C12, by material and method

fcc Th. Calculations give 77.59 GPa with PET-MAD-S 1.6 (machine-learned potential) and 38.8 GPa with DFT (r2SCAN). In the lab it is 48.9 GPa (α, fcc, single crystal, 300 K, adiabatic) and 50.9 GPa (single crystal, 298 K).

Te (P3121). Calculations give 15.1 GPa with DFT (LDA), 18.4 GPa with DFT (PBE), 8.96 GPa with PET-MAD-S 1.6 (machine-learned potential), 12.93 GPa with DFT (PBEsol) and 5.39 GPa with DFT (r2SCAN). Experiment gives 8.45 GPa (single crystal), 9 GPa (single crystal, 293 K, ultrasonic), 8 GPa and 8.6 GPa (trigonal, adiabatic).

RbF (Fm-3m). Calculations give 12.37 GPa with PBE+D4, 13.36 GPa with SCAN, 16.26 GPa with DFT (LDA) and 10.14 GPa with MACE-MPA-0+D3(BJ) (machine-learned potential). Experiment gives 13.95 GPa (300 K), 12.5 GPa (rock salt, single crystal) and 14 GPa (NaCl type, single crystal, 298 K).

chalcopyrite CdGeAs2. Calculations give 46.19 GPa with DFT (r2SCAN), 39.6 GPa with DFT (PBE), 50.79 GPa with DFT (LDA), 47.6 GPa with DFT (PBEsol) and 45.5 GPa with hybrid DFT (HSE06). Measurements give 59.6 GPa (tetragonal, single crystal, 298 K) and 60.5 GPa (single crystal).

cubic perovskite BaTiO3. Calculations give 118.8 GPa with DFT (LDA), 103 GPa with DFT (PBE), 110.4 GPa with DFT (PBEsol), 118 GPa with hybrid DFT (HSE06) and 103 GPa with PET-MAD-S 1.6 (machine-learned potential). In the lab it is 140 GPa (cubic).

rock-salt TiN. Calculations give 136.7 GPa with DFT (r2SCAN), 131.1 GPa with DFT (PBEsol), 147 GPa with hybrid DFT (HSE06), 154 GPa with PBE0 and 136.5 GPa with DFT (LDA). In the lab it is 171 GPa (cubic) and 165 GPa (cubic).

phenacite (Be2SiO4). Calculations give 128 GPa with DFT (PBE), 146 GPa with DFT (LDA), 140 GPa with hybrid DFT (HSE06), 136 GPa with DFT (PBEsol) and 120 GPa with revPBE. Measurements give 148 GPa (phenacite, single crystal, 298 K).

bixbyite Y2O3. Calculations give 102 GPa with DFT (PBE), 112 GPa with DFT (r2SCAN), 113 GPa with DFT (PBEsol), 111 GPa with PBE0 and 123 GPa with DFT (LDA). Experiment gives 101 GPa (cubic, single crystal, 298 K), 112.4 GPa (single crystal, 295 K, Brillouin spectroscopy) and 112 GPa (cubic).

hcp Tl. Calculations give 30.2 GPa with DFT (r2SCAN), 34.07 GPa with DFT (PBEsol), 42 GPa with DFT (LDA), 27.3 GPa with hybrid DFT (HSE06) and 33 GPa with OFR2. In the lab it is 35.4 GPa (single crystal, 300 K).

hexagonal UPt3. Calculations give 162 GPa with DFT (r2SCAN). In the lab it is 142.1 GPa (hexagonal, single crystal, 300 K, pulse echo) and 144 GPa (resonant ultrasound spectroscopy).

zinc-blende CdTe. Calculations give 40.08 GPa with DFT (LDA), 32.6 GPa with hybrid DFT (HSE06), 29.99 GPa with DFT (PBE), 35.92 GPa with DFT (PBEsol) and 34.85 GPa with MACE-MPA-0+D3(BJ) (machine-learned potential). Experiment gives 36.9 GPa (300 K) and 36.8 GPa (298 K).

α-ZrW2O8. Calculations give 71.7 GPa with DFT (PBEsol), 71.9 GPa with hybrid DFT (HSE06), 72 GPa with DFT (r2SCAN), 64.7 GPa with DFT (PBE) and 72.2 GPa with PBE0. In the lab it is 75.5 GPa (0 K, resonant ultrasound).